DFT results

formula; space group; system; theory; V/N [A^3/atom]; experiment
ZrSi3C4; P3m1, trigonal; -; DFT (PBEsol); 11.8; -
Al2Ga2PAs3; R3m; -; DFT (PBE); 23.4; -
ordered NiGe0.5Si0.5; Pmc21, orthorhombic; under uniaxial strain of +3% in the [100] direction; MACE-MPA-0 (machine-learned potential); 12.9; -
Fe3Co2; I4/mmm, tetragonal; (001) in-plane biaxial strain of +0.75%; MEAM (force field); 11.7; -
ScAl3N4; Pm-3m; at 12 GPa; PW91; 8.9; -
Ge2As2Te5; P-3m1, trigonal; -; DFT (LDA); 25.7; -
HgSiSb2; P4/mmm, tetragonal; -; MACE-MPA-0 (machine-learned potential); 27.7; -
hcp Rh; -; -; DFT (r2SCAN); 13.8; Rh (Fm-3m): volume = 13.75 Å³/atom (diffraction)
ordered Ge0.25Si0.75; P2/m, monoclinic; (001) in-plane biaxial strain of +0.8%; DFT (r2SCAN); 20.9; -
ordered BaHf0.5Zr0.25Ti0.25O3; I4mm, tetragonal; -; DFT (PBE); 14.5; -
Li6Hf2O7; C2/c, monoclinic; (001) in-plane biaxial strain of -3%; PET-OMat-S (machine-learned potential); 9.9; -
ordered W0.5Mo0.5Se1.75Te0.25; P3m1, trigonal; (0001) in-plane biaxial strain of -1.5%; GFN1-xTB (tight binding); 18.7; -